Calculated properties

Q: What does HSE06 give for cadmium germanium nitride (CdGeN2) (I-42d)?
A: The computed smallest direct gap is 2.047 eV.

Task: estimate the vdW-DF-cx result for a nanosheet of 12H-cadmium iodide (P-3m1) (3-layer stack).
Answer: computed smallest direct gap 2.463 eV
As measured, CdI2 (P63mc) has a smallest direct gap of 3.8 eV (at an unstated temperature, by optical reflectivity, on a single crystal).

Q: What does HSE06 give for a (010)-oriented surface of InScYN3 (Pmmn) (11.8 Å slab)?
A: The computed smallest direct gap is 2.461 eV.

Task: estimate the HSE06+D3 result for a nanosheet of InSbSe (Pm) (1-layer).
Answer: computed smallest direct gap 2.316 eV

Task: estimate the HSE06 result for B5P2AsSb2 (R3m).
Answer: computed smallest direct gap 2.060 eV

Task: estimate the HISS result for the (010) surface of Y5ScN6 (C2/m) (5.1 Å film).
Answer: computed smallest direct gap 0.621 eV

Task: estimate the HSE06 result for a (11-20)-oriented surface of Cd2RaSb2 (P-3m1) (12.0 Å slab).
Answer: computed smallest direct gap 0.883 eV

Q: What does HISS give for a nanosheet of WSTe (Imm2) (1-layer)?
A: The computed smallest direct gap is 1.762 eV and the hole mass (harmonic mean over directions) is 0.366 m_e.

Q: What does HSE12s give for CdRb2FCl3 (Immm)?
A: The computed smallest direct gap is 5.460 eV.

Q: What does r2SCAN+D3(BJ) give for a nanosheet of Mo2TiS3Se3 (Cm) (2-layer stack)?
A: The computed smallest direct gap is 0.342 eV.

Task: estimate the HSE06 result for Pb2CaO2Cl2 (C2/m).
Answer: computed smallest direct gap 3.530 eV

Q: What does HSE06+D3 give for ZnPbTe2 (P3m1)?
A: The computed smallest direct gap is 0.725 eV and the hole mass (harmonic mean over directions) is 0.272 m_e.

Task: estimate the HSE12 result for a (110) film of KNa2P (about 8 Å thick (on the ordered crystal's own axes), with Li for the outermost Na).
Answer: computed smallest direct gap 0.988 eV

Task: estimate the r²SCAN result for Ga2InAs3 (C2).
Answer: computed smallest direct gap 0.566 eV

Q: What does HISS give for the (100) surface of SrPd2P4 (I4/mmm) (13.8 Å film) (remark: doubtful)?
A: The computed smallest direct gap is 0.649 eV.

Q: What does HSE06 give for a (11-20) film of CdInPSe (about 8 Å thick (on the ordered crystal's own axes), with As for the outermost P)?
A: The computed smallest direct gap is 2.072 eV.